{"formula": "NaYSeTe", "sg": "R3m", "xc": "DFT-PBE", "formation enthalpy [eV atom⁻¹]": -1.52}
{"formula": "monoclinic Ga2In2P3Sb", "sg": "Cm", "xc": "DFT (LDA)", "formation enthalpy [eV atom⁻¹]": -0.21}
{"formula": "trigonal ordered PtS0.75Se1.25", "sg": "P3m1", "case": "P3m1-ordered, unlike-pair fraction 25%", "xc": "optB88-vdW", "remark": "doubtful: it includes the strain energy of another functional's geometry", "formation enthalpy [eV atom⁻¹]": -0.40}
{"formula": "hexagonal SnAgSc2N4", "sg": "P-6m2", "xc": "DFT-PBEsol", "formation enthalpy [eV atom⁻¹]": -0.63}
{"formula": "tetragonal SnTiSr2O6", "sg": "P4/mmm", "xc": "DFT-PBE", "formation enthalpy [eV atom⁻¹]": -2.66}
{"formula": "K3Sb", "sg": "P63/mmc", "xc": "DFT (r2SCAN)", "formation enthalpy [eV atom⁻¹]": -0.55, "experiment": "formation enthalpy -180 kJ/mol (298 K, thermochemical tables)"}
{"formula": "In2GaAlSb4", "sg": "R3m", "xc": "DFT-PBE", "remark": "doubtful: it includes the strain energy of another functional's geometry", "formation enthalpy [eV atom⁻¹]": -0.12}
{"formula": "orthorhombic Pd2Ru3Ge2Si3", "sg": "Cmmm", "xc": "DFT-PBEsol", "formation enthalpy [eV atom⁻¹]": -0.39}
{"formula": "Cs2Y2S3O", "sg": "Pm", "xc": "MACE-MPA-0 (machine-learned potential)", "formation enthalpy [eV atom⁻¹]": -2.02}
{"formula": "tetragonal Sn2ScKO6", "sg": "P4/mmm", "xc": "MACE-MPA-0+D3(BJ) (machine-learned potential)", "formation enthalpy [eV atom⁻¹]": -2.08}
{"formula": "orthorhombic Mg4CdSSe4", "sg": "Imm2", "xc": "PET-MAD-S 1.6 (machine-learned potential)", "formation enthalpy [eV atom⁻¹]": -1.36}
{"formula": "tetragonal NbMoCN", "sg": "P4/mmm", "xc": "PET-OMat-S (machine-learned potential)", "formation enthalpy [eV atom⁻¹]": -0.38}